{"compound": "Hf3SrO6", "space_group": "P4/mmm, #123", "system": "in the unit cell of SrTi3O6", "method": "PBEsol+U", "density of states within about 0.2 eV of the Fermi energy [states/eV per atom]": 0.450}
{"compound": "TiWTaN3", "space_group": "Cm, #8", "system": "uniaxial ε_[010] = +1%, ε⊥ = 0", "method": "PBE", "calculated band-gap energy [eV]": 0.00}
{"compound": "CuLaS2", "space_group": "P21/c, #14", "system": "+2% [010] uniaxial strain", "method": "PBEsol", "maximum distance from La to its first-shell neighbors [angstrom]": 3.493, "mean lateral strain ε_lat [%]": -0.669}
{"compound": "Sn2Si3Ge5", "space_group": "R3m, #160", "system": "-4.5% [1-100] uniaxial strain", "method": "SevenNet-l3i5 (machine-learned potential)", "strain energy Es [meV per atom]": 11.68, "uniaxial tensile stress (negative in compression) [GPa]": -3.260}
{"compound": "Co2AgAu", "space_group": "P-6m2", "system": "+1.5% uniaxial strain along [1-100]", "method": "PBEsol", "density of states within about 0.2 eV of the Fermi energy [states/eV per atom]": 1.224, "spin polarisation in the vicinity of the Fermi level [%]": -74.86, "maximum atom-resolved spin moment [μB]": 1.862, "strain energy Es [meV per atom]": 1.450, "uniaxial tensile stress (negative in compression) [GPa]": 2.232}
{"compound": "Ni6FeMn", "space_group": "Fm-3m, #225", "method": "MEAM (force field)", "Voigt–Reuss–Hill shear modulus [GPa]": 75.19, "aggregate Young's modulus Y (VRH) [GPa]": 197.8, "elastic stiffness constant C11 [GPa]": 243.1, "elastic stiffness constant C12 [GPa]": 145.9, "elastic stiffness constant C44 [GPa]": 100.7, "Voigt-Reuss-Hill Poisson ratio ν_VRH": 0.315}
{"compound": "NiPdPt2Co2", "space_group": "C2/m, #12", "system": "biaxially strained by +0.5% in the (001) plane", "method": "PBE", "magnetic moment per atom [Bohr magnetons per atom]": 0.93}
{"compound": "TaScSr2O6", "space_group": "C2/c, #15", "system": "biaxially strained by +1% in the (001) plane", "method": "PBE0", "calculated minimum direct band gap [eV]": 5.843}
{"compound": "Sn2Pb2RbCsO7", "space_group": "P3, #143", "method": "PBEsol", "calculated minimum direct band gap [eV]": 2.873}
{"compound": "Ga6Y", "space_group": "Pm-3m, #221", "method": "r2SCAN", "formation energy per atom [eV atom⁻¹]": 0.44}
{"compound": "CdNb2Se6", "space_group": "P42/mnm", "method": "SevenNet-0 (machine-learned potential)", "remark": "without LO-TO splitting", "highest-frequency Γ mode without LO–TO splitting [cm-1]": 243}
{"compound": "In3GaSb4", "space_group": "R3m", "method": "r2SCAN", "density of states within about 0.2 eV of the Fermi energy [states/eV per atom]": 0.028}
{"compound": "InAlP2", "space_group": "P3m1", "system": "+1% biaxial strain in the (11-20) plane", "method": "PBE0@PBE", "calculated minimum direct band gap [eV]": 2.874, "experiment": "Al0.5In0.5P (alloy, F-43m): smallest direct gap = 2.61 eV (film, 6e+17 carriers per cm³, p-type cladding layer in laser structure, photoreflectance)"}
{"compound": "NaSbO3", "space_group": "R-3", "system": "on the lattice of NaBiO3", "method": "GLLB-SC", "remark": "doubtful", "hole eff. mass (directional harmonic avg.) [m₀]": 6.790}
{"compound": "Ge4S5Te3", "space_group": "Pm, #6", "method": "PBE+D3(BJ)", "V/N [A^3/atom]": 22.5}
{"compound": "rock-salt titanium(IV) carbide", "space_group": "Fm-3m, #225", "system": "under an applied pressure of 5 GPa", "method": "rSCAN", "V/N [A^3/atom]": 9.9, "experiment": "TiC (Fm-3m) at ambient pressure: volume = 10.13 Å³/atom (diffraction)"}
{"compound": "MoSSe", "system": "sheet", "method": "HSE06@PBE", "calculated minimum direct band gap [eV]": 2.260}
{"compound": "BiSbS3", "system": "sheet", "method": "LDA", "electron affinity [eV]": 5.30}
{"compound": "Ga2InGdO6", "space_group": "Cm, #8", "method": "PBE", "electron effective mass m* [m₀]": 0.25}
{"compound": "HfTaNb2N4", "space_group": "P2/m", "method": "LDA", "V/N [A^3/atom]": 10.5}
{"compound": "Ta2FeCuO7", "space_group": "C2, #5", "method": "TPSS", "magnetic moment per atom [Bohr magnetons per atom]": 0.46}
{"compound": "Cu2Mn2OF6", "space_group": "Fd-3m", "method": "r2SCAN", "magnetic moment per atom [Bohr magnetons per atom]": 1.00}
{"compound": "MoW2S3Se3", "space_group": "Cm, #8", "system": "biaxially strained by +1.6% in the (001) plane", "method": "optB88-vdW", "strain energy Es [meV per atom]": 3.563, "mean in-plane normal stress in the tension-positive convention [GPa]": 1.828}
{"compound": "ZnHgSe2", "space_group": "R3m, #160", "system": "in the unit cell of HgZnS2", "method": "LDA", "calculated band-gap energy [eV]": 0.00}